{"formula": "rock-salt ZrN", "xc": "WC", "density of states within about 0.2 eV of the Fermi level [states/eV per atom]": 0.324, "mean Fermi velocity [10⁵ m/s]": 10.42}
{"formula": "GeSi4C4Sn", "sg": "P3m1", "case": "(11-20)-plane biaxial strain: -1.6%", "xc": "PBE", "density of states within about 0.2 eV of the Fermi level [states/eV per atom]": 0.129, "energy relative to the unstrained cell [meV/atom]": 7.135, "mean in-plane stress, positive in tension [GPa]": -4.957}
{"formula": "NiIrGe", "sg": "P4/nmm", "case": "constrained to the RuIrGe lattice", "xc": "PBE", "density of states within about 0.2 eV of the Fermi level [states/eV per atom]": 0.968}
{"formula": "In2BSb3", "sg": "P-3m1", "xc": "PBEsol", "density of states within about 0.2 eV of the Fermi level [states/eV per atom]": 0.442}
{"formula": "GeBiSbTe4", "sg": "R3m", "case": "(0001)-plane biaxial strain: +2%", "xc": "PBEsol", "remark": "doubtful", "density of states within about 0.2 eV of the Fermi level [states/eV per atom]": 0.270}
{"formula": "Co3NiTi2", "sg": "Amm2", "xc": "PBE", "density of states within about 0.2 eV of the Fermi level [states/eV per atom]": 1.138}
{"formula": "fcc Cu", "xc": "PBEsol", "density of states within about 0.2 eV of the Fermi level [states/eV per atom]": 0.296, "mean Fermi velocity [10⁵ m/s]": 10.98, "shear modulus (Hill average) [GPa]": 58.59, "Young's modulus (Hill average) [GPa]": 157.1, "elastic constant C11 [GPa]": 204.3, "elastic constant C12 [GPa]": 144.4, "expt.": "shear modulus = 48.3 GPa (fcc), Young's modulus = 125 GPa (fcc), C11 = 170 GPa (fcc), C12 = 121.4 GPa (A1, single crystal, 298 K, adiabatic)"}
{"formula": "HfNbCN", "sg": "R3m", "case": "under an applied pressure of 5 GPa", "xc": "r2SCAN", "density of states within about 0.2 eV of the Fermi level [states/eV per atom]": 0.319, "mean Fermi velocity [10⁵ m/s]": 6.854}
{"formula": "MnP-type PdGe", "case": "under uniaxial strain of -2.25% in the [001] direction", "xc": "r2SCAN+rVV10", "remark": "doubtful: the k-mesh, or the interpolation on it, may be too coarse", "density of states within about 0.2 eV of the Fermi level [states/eV per atom]": 0.227}
{"formula": "InGa3P3Sb", "sg": "Pmm2", "case": "+2.4% strain along [100], no Poisson relaxation", "xc": "optB88-vdW", "density of states within about 0.2 eV of the Fermi level [states/eV per atom]": 0.014, "energy relative to the unstrained cell [meV/atom]": 4.723, "uniaxial stress, positive in tension [GPa]": 2.483}
{"formula": "AlCu", "sg": "P4/mmm", "case": "(001)-plane biaxial strain: +1.5%", "xc": "vdW-DF-cx", "density of states within about 0.2 eV of the Fermi level [states/eV per atom]": 0.315, "mean Fermi velocity [10⁵ m/s]": 9.493, "mean in-plane stress, positive in tension [GPa]": 2.146}
{"formula": "PdNiSi2", "sg": "P2_1/m", "xc": "PBE", "remark": "doubtful: the k-mesh, or the interpolation on it, may be too coarse", "density of states within about 0.2 eV of the Fermi level [states/eV per atom]": 0.326}
{"formula": "NiAgIn", "sg": "P6_3/mmc", "case": "constrained to the NiCuIn lattice", "xc": "WC", "density of states within about 0.2 eV of the Fermi level [states/eV per atom]": 0.450, "largest spin moment on one atom [μB]": 0.000}
{"formula": "double perovskite Ba2FeMoO6", "sg": "Fm-3m", "case": "under uniaxial strain of +0.75% in the [111] direction", "xc": "LDA+U", "density of states within about 0.2 eV of the Fermi level [states/eV per atom]": 0.176, "spin polarisation near the Fermi level [%]": -98.61, "largest spin moment on one atom [μB]": 3.963, "expt.": "unstrained Ba2FeMoO6 (Fm-3m): ordered moment = 4.1 μB (for Fe, 10 K, neutron powder diffraction)"}
{"formula": "ZrSSe", "sg": "R3m", "xc": "PBE+D3(BJ)", "density of states within about 0.2 eV of the Fermi level [states/eV per atom]": 0.154, "mean Fermi velocity [10⁵ m/s]": 1.796}
{"formula": "Zr2Nb2CN3", "sg": "I4/mmm", "case": "at 10 GPa", "xc": "LDA", "density of states within about 0.2 eV of the Fermi level [states/eV per atom]": 0.362}